First-principles data

Q: What does HSE06 give for Ti2Mo5 (space group R-3m)?
A: The calculated band gap is 0.00 eV.

When C5H12N2S (P21/c) at ambient pressure is measured, the volume is 9.82 Å³/atom (293 K, diffraction).
Q: What does HSE06+D3(BJ) give for C5H12N2S (space group P2_1/c) (under an applied pressure of 2 GPa)?
A: The volume is 7.8 Å³/atom.

Q: What does r2SCAN+rVV10 give for Mo2Ru7Co3 (space group Pm) (remark: doubtful: it includes the strain energy of another functional's geometry)?
A: The formation energy is 0.09 eV/atom.

Experimentally, LiO3 (Imm2) has a volume of 9.78 Å³/atom (diffraction).
Q: What does PET-MAD-S 1.6 (machine-learned potential) give for LiO3 (space group Imm2)?
A: The volume is 9.4 Å³/atom.

Q: What does PET-MAD-S 1.6 (machine-learned potential) give for Bi2YS4I (space group C2/m) (remark: doubtful: it relaxed to a cell whose proportions differ from the given one's by over 8%)?
A: The formation energy is -1.11 eV/atom.

Task: estimate the rVV10 result for C6H8N2O2 (space group P2_1/c) (ε_biax = -2% in the (010) plane).
Answer: energy relative to the unstrained cell 0.873 meV/atom and mean in-plane stress, positive in tension -0.868 GPa

Task: estimate the r2SCAN result for AuPd3 (space group Cmmm) (at 4.5 GPa).
Answer: volume 15.2 Å³/atom

Task: estimate the PBEsol result for Sc6PAs5 (space group C2/m).
Answer: volume 19.6 Å³/atom

Task: estimate the PET-OMat-S (machine-learned potential) result for Sr2PtAuGa12 (space group I4/mmm) (ε_biax = +1% in the (100) plane).
Answer: energy relative to the unstrained cell 0.875 meV/atom and mean in-plane stress, positive in tension 0.754 GPa

Task: estimate the optB88-vdW result for AuCu5Sn6 (space group C2/m) (+4.5% shear strain between [001] and [010]).
Answer: density of states within about 0.4 eV of the Fermi level 0.354 states/eV per atom

Q: What does B3PW91 give for In4Ga2Se5S (space group P3m1) (ε_[1-100] = +2.4%, uniaxial)?
A: The calculated smallest direct gap is 1.315 eV.

Q: What does LDA give for TiTa4Hf5 (space group P4/mmm)?
A: The density of states within about 0.2 eV of the Fermi level is 1.761 states/eV per atom.